First-principles data

Sc₂NbAlC (P4/mmm, #123) by HSE06 → DOS within ~0.2 eV of EF 0.440 states/eV per atom
Hf₂N₂S (Immm, #71) by PBEsol → calculated VBM–CBM gap 2.00 eV
cubic SrF2 (Fm-3m), started as Pnma by r2SCANh (remark: doubtful: a label or description may not fit the structure that was computed) → calculated VBM–CBM gap 8.59 eV
cubic perovskite CsHgF₃ (Pm3̄m, #221), -2.4% isotropic strain within the (111) plane by PET-OMat-S (machine-learned potential) → volume per atom 20.0 Å³/atom [experiment: unstrained CsHgF3 (Pm-3m): volume = 19.09 Å³/atom (diffraction)]
TaSi₃C₄ (P3m1, #156) by r2SCAN → volume per atom 11.3 Å³/atom
GaAs (P42/mnm), +3.6% biaxial strain in the (001) plane by PET-OMat-S (machine-learned potential) → volume per atom 26.6 Å³/atom [experiment: unstrained GaAs (F-43m): volume = 22.59 Å³/atom (diffraction)]
RbLiS (P4/nmm, #129) by RS-DDH → calculated VBM–CBM gap 4.59 eV
ZnWO4 (P2/c), +2.4% uniaxial strain along [001], other dimensions held by PBEsol → static k value 21.2 [experiment: unstrained ZnWO4 (P2/c): static permittivity = 16.6]
Sc₂InN₃ (C2/m, #12) by PBEsol → volume per atom 11.6 Å³/atom
Li2BaSiS4 (I-42m) by PET-MAD-S 1.6 (machine-learned potential) → Hill shear modulus 24.30 GPa, aggregate Young's modulus Y (VRH) 61.71 GPa, elastic stiffness constant C11 80.84 GPa, elastic stiffness constant C12 32.45 GPa, elastic stiffness constant C13 29.84 GPa, elastic stiffness constant C33 61.03 GPa
lithium gallium diselenide (LiGaSe₂) (I4̄2d, #122) by r2SCAN (remark: without LO-TO splitting) → highest-frequency Γ mode without LO–TO splitting 340 cm^-1
Mn2ZnGaGe2 (Cmcm) by PBEsol → bulk elastic modulus 131 GPa
Sr₂Ag₄Ga₂SnSi (C2, #5) by optPBE-vdW (remark: doubtful: the cell and its end members may not have kept one structure) → ΔH_mix relative to SrAg₂GaSn (Imm2) and SrAg₂GaSi (Imm2) -3.957 meV/atom
cubic boron nitride, +1.2% [001] uniaxial strain by AM05 (remark: without LO-TO splitting) → highest-frequency Γ mode without LO–TO splitting 1045 cm^-1 [experiment: unstrained BN (zinc blende, F-43m): highest zone-centre phonon = 1055 cm⁻¹ (UV Raman)]
MgTiN2 (I41/amd) by PBEsol → E_f -1.42 eV per atom
CaCo2Si2 (I4/mmm), +2.4% biaxial strain in the (001) plane by r2SCAN → calculated VBM–CBM gap 0.00 eV
BaScCu2Ge2 (P-3m1) by r2SCAN → volume per atom 20.7 Å³/atom
β-trigermanium tetranitride by PET-MAD-S 1.6 (machine-learned potential) → volume per atom 12.3 Å³/atom
Sn₃Si₅ (Cm, #8) by LDA (remark: doubtful: it includes the strain energy of another functional's geometry) → E_f 0.12 eV per atom
CdZn₂Se₃ (Cc, #9) by evGW0@PBEsol → calculated VBM–CBM gap 1.91 eV
CdHgZn₄Se₆ (P3m1, #156) by r2SCAN → volume per atom 24.8 Å³/atom
BeHgS2 (P-4m2) by PBEsol → volume per atom 19.1 Å³/atom
BaLa₂O₄ (Fd3̄m, #227) by PBEsol → volume per atom 20.1 Å³/atom
Zr₆WPt (I4/mmm, #139), -0.8% [110] uniaxial strain by r2SCAN (remark: without LO-TO splitting) → highest-frequency Γ mode without LO–TO splitting 203 cm^-1
9R-barium ruthenium trioxide (R3̄m, #166), shear strain of +5.4% between the [11̄00] and [112̄0] directions by PET-OMat-S (machine-learned potential) (remark: without LO-TO splitting) → highest-frequency Γ mode without LO–TO splitting 616 cm^-1 [experiment: unstrained BaRuO3 (9-layer polytype, R-3m): highest zone-centre phonon = 625 cm⁻¹ (single crystal, 300 K, Raman scattering)]
AlPSiS (P3m1, #156) by HSE06+D3 → calculated VBM–CBM gap 1.87 eV
strontium zincate (SrZnO₂) (R3̄m, #166) by vdW-DF (remark: without LO-TO splitting) → highest-frequency Γ mode without LO–TO splitting 708 cm^-1
LiLaS₂ (R3̄m, #166) by SevenNet-l3i5 (machine-learned potential) → elastic stiffness constant C44 9.21 GPa, Poisson's ratio (Hill) 0.388, longitudinal sound speed in the polycrystalline material 3.779 km s⁻¹, polycrystalline shear wave velocity 1.614 km s⁻¹, θD from the mean sound velocity 190.3 K
Ta₄Rh (I4/m, #87) by rev-vdW-DF2 → volume per atom 17.1 Å³/atom
BiSb₃STe₅ (Pm, #6), +2.4% [001] uniaxial strain by r2SCAN+D3(BJ) → strain energy 1.394 meV/atom, stress along the uniaxial loading direction (positive for tension) 0.563 GPa
RbYS₂ (R3m, #160) by OFR2 → volume per atom 26.6 Å³/atom [experiment: RbYS2 (R-3m): volume = 26.95 Å³/atom (302 K, diffraction)]
Au₄SnGe₃As₄ (P1, #1) by rev-vdW-DF2 (remark: doubtful: it includes the strain energy of another functional's geometry) → E_f -0.02 eV per atom